r2SCAN run on Cu2InGaO4 (P-3m1) finished: calculated direct band gap = 1.469 eV
optB86b-vdW run on ZrTaSiGe (Pmm2) (remark: doubtful: it includes the strain energy of another functional's geometry) finished: formation energy per atom = -0.37 eV atom⁻¹
PBE0 run on ordered Si0.5Ge0.5 (P-6m2) finished: calculated electronic band gap = 1.67 eV; vs measured: Si0.5Ge0.5 (alloy, amorphous): optical gap = 1.45 eV (film, hydrogenated a-Si,Ge:H, about 50 at.% Ge, glow discharge, Tauc plot)
PBE run on La4Zr3O12 (R-3), +1.6% biaxial strain in the (10-10) plane, other dimensions held finished: conduction-band effective mass = 1.77 m0
PBEsol run on rhombohedral bismuth ferrite (R3c), +3.6% biaxial strain in (0001), no Poisson relaxation finished: avg. NN distance rNN = 2.024 Å, d_min(Fe–first shell) = 1.962 Å, maximum first-shell Fe–neighbour separation r_max = 2.188 Å
PBE run on In3PAs2 (P3m1) (remark: doubtful) finished: Hill shear modulus = 24.54 GPa, Young's modulus (Voigt–Reuss–Hill average) = 63.56 GPa, second-order elastic constant C11 = 87.71 GPa, second-order elastic constant C12 = 38.75 GPa, second-order elastic constant C13 = 28.04 GPa, second-order elastic constant C33 = 99.92 GPa
PBE run on Cu2Al3 (P-3m1), (0001) plane strained biaxially by -1.6% finished: lowest zone-center optical phonon frequency (negative if imaginary) = 130.4 1/cm
PBE run on RuNiSi2 (P4/mmm) finished: Debye temperature from elastic constants = 448.9 K
LDA run on WReS3Se (P3m1) finished: density of states within about 0.2 eV of the Fermi energy = 0.593 states/eV per atom, highest spin magnetic moment among all atomic sites = 0.000 Bohr magnetons
PBE run on SiSn (Fm-3m), +1.5% biaxial strain in the (001) plane finished: lowest zone-center optical phonon frequency (negative if imaginary) = 156.4 1/cm
LDA run on ScPb2TaO6 (Pmm2), ε_[001] = -1%, uniaxial finished: calculated electronic band gap = 2.44 eV
PBE run on h-BN (P63/mmc), -3% uniaxial strain along [11-20], other dimensions held finished: conduction-band effective mass = 0.54 m0
MACE-MPA-0 (machine-learned potential) run on InGa3Al2N6 (P-4m2), +1.5% biaxial strain in the (001) plane finished: E_strained − E_unstrained = 3.442 meV/atom, mean in-plane stress (negative in compression) = 3.044 GPa
PBE run on Li2SbNbO6 (R-3), ε_[0001] = +0.75%, uniaxial finished: E_strained − E_unstrained = 0.335 meV/atom, uniaxial stress (tension positive) = 1.263 GPa
PET-MAD-S 1.6+D3(BJ) (machine-learned potential) run on SnPtS4 (C2/m) (remark: without LO-TO splitting) finished: highest-frequency Γ mode without LO–TO splitting = 334 1/cm
PBE+D3(BJ) run on MoSeTe (P-6m2) finished: average volume per atom = 21.7 Å3/atom
r2SCAN run on cubic titanium carbide, pressurized to 5 GPa finished: average volume per atom = 10.0 Å3/atom; vs measured: TiC (Fm-3m) at ambient pressure: volume = 10.13 Å³/atom (diffraction)
PBE+D3(BJ) run on WMoS4 (P-6m2), +2% uniaxial strain along [1-100] finished: E_strained − E_unstrained = 4.543 meV/atom, uniaxial stress (tension positive) = 4.314 GPa
r2SCAN run on W2CoB2 (Immm), +1% uniaxial strain along [100] finished: density of states within about 0.2 eV of the Fermi energy = 0.467 states/eV per atom
r2SCAN+rVV10 run on arsenic telluride (C2/m) (remark: without LO-TO splitting) finished: highest-frequency Γ mode without LO–TO splitting = 203 1/cm; vs measured: highest zone-centre phonon = 200 cm⁻¹ (alpha, monoclinic, powder, 300 K, Raman spectroscopy)
PET-OMat-S (machine-learned potential) run on MnNi2CoB2 (Cm) finished: bulk modulus B0 = 218 GPa
LDA run on Pt2CuAl (P4/mmm), ε_[110] = +1.5%, uniaxial finished: average volume per atom = 13.4 Å3/atom
LDA run on Pb2ZrTiO6 (Pmm2) (remark: without LO-TO splitting) finished: highest-frequency Γ mode without LO–TO splitting = 732 1/cm
PBEsol run on CoPdSi2 (P4/mmm) finished: density of states within about 0.2 eV of the Fermi energy = 0.642 states/eV per atom, average electron speed at the Fermi level = 4.353 10⁵ m/s
SevenNet-0 (machine-learned potential) run on Co3PtNi4Si4 (Pm) finished: bulk modulus B0 = 190 GPa
PET-OMAD-S (machine-learned potential) run on Pt5Pd3Si8 (Pm) finished: Hill shear modulus = 63.51 GPa, Young's modulus (Voigt–Reuss–Hill average) = 170.0 GPa
CHGNet 0.3.0 (machine-learned potential) run on NbWO5 (I4mm) (remark: without LO-TO splitting) finished: highest-frequency Γ mode without LO–TO splitting = 1087 1/cm
PBEsol run on ZrTaGe2 (Pmm2), pressurized to 5 GPa finished: density of states within about 0.2 eV of the Fermi energy = 0.463 states/eV per atom
PBE+U run on FeP2F12 (I-42d) finished: formation energy per atom = -2.84 eV atom⁻¹
PBE run on CdHg2SeTe2 (P3m1) finished: average volume per atom = 34.4 Å3/atom
PBEsol run on MnNiO2 (C2/m) finished: highest spin magnetic moment among all atomic sites = 4.055 Bohr magnetons
PBEsol run on molybdenum trisulfide, 2D form finished: EA = 5.55 eV